Computed values

1. CaZnO2 in R-3m: r²SCAN crystallographic density D_x 4.95 g/cm3, energy above the convex hull of competing phases 100 meV per atom
2. BiSnI2 in R-3m: r2SCAN+rVV10 crystallographic density D_x 6.07 g/cm3, energy above the convex hull of competing phases 27 meV per atom, E_coh per atom 2.60 eV per atom
3. La2ThPt3Ge3 in Amm2: r²SCAN average volume per atom 23 Å^3/atom
4. Hg2IBr in I4mm: r2SCAN+D4 average volume per atom 34 Å^3/atom
5. Cs3AuTe in R-3: GGA-PBE average volume per atom 65 Å^3/atom
6. Ac2AlTiO6 in Cmmm: r2SCAN+U maximum local moment m_max 0.65 μB, μ_0M_s 0.00 T, ferromagnetic stabilization energy relative to the lowest competing magnetic order -27 meV per magnetic atom
7. Cr3VN4 in P-6m2: GGA-PBE magnetic moment per atom 0.1 μB/atom
8. MgScAlO4 in R3m: HSE magnetic moment per atom 0.0 μB/atom
9. LiErSn in P63mc: GGA-PBE formation enthalpy -0.6 eV per atom
10. RbAgPdCl6 in R3: HSEsol calculated E_g^dir 1.66 eV, crystallographic density D_x 3.66 g/cm3, energy above the convex hull of competing phases 77 meV per atom
11. PO2Cl3 in P21: r2SCAN+D4 crystallographic density D_x 2.08 g/cm3, energy above the convex hull of competing phases 183 meV per atom
12. BaIn2O4 in P21/m: r²SCAN crystallographic density D_x 6.22 g/cm3, energy above the convex hull of competing phases -18 meV per atom, E_coh per atom 4.77 eV per atom
13. LaPtSn in Cmc21: r²SCAN crystallographic density D_x 10.10 g/cm3, E_coh per atom 5.42 eV per atom, D(E_F) 0.429 per eV per atom
14. La2NiO4 in Cmce, transition: Néel: r2SCAN+U fit to orders, mean field mean-field Néel temperature T_N from energy mapping 447 K
15. Pb2SiO4 in P21: GGA-PBE average volume per atom 20 Å^3/atom [measured: Pb2SiO4 (C2): volume = 16.01 Å³/atom (diffraction)]
16. rhombohedral CrCl3 in R-3, double counting: following, kelvin: 600: PBEsol+DMFT at 600 K DMFT magnetic-ion character of the band-edge states (lesser of the two edge values, 0 if there is no gap or a broad band defines it) 72 %, site-averaged persistent magnetic moment μ_Cr in DMFT 3.0 μB